Simulation summary

* scheelite-type AgReO4: r2SCAN meta-GGA average volume per atom 13.9 A^3/atom; vs lab value: volume = 14.18 Å³/atom (297 K, diffraction)
* AlB2N2P (Cm), -1% uniaxial strain along [001]: PBE+D3(BJ) average volume per atom 12.4 A^3/atom
* face-centered cubic Ru: DFT-LDA average volume per atom 13.1 A^3/atom; vs lab value: Ru (P63/mmc): volume = 13.55 Å³/atom (diffraction)
* WHfTe4 (P3m1): rev-vdW-DF2 average volume per atom 27.8 A^3/atom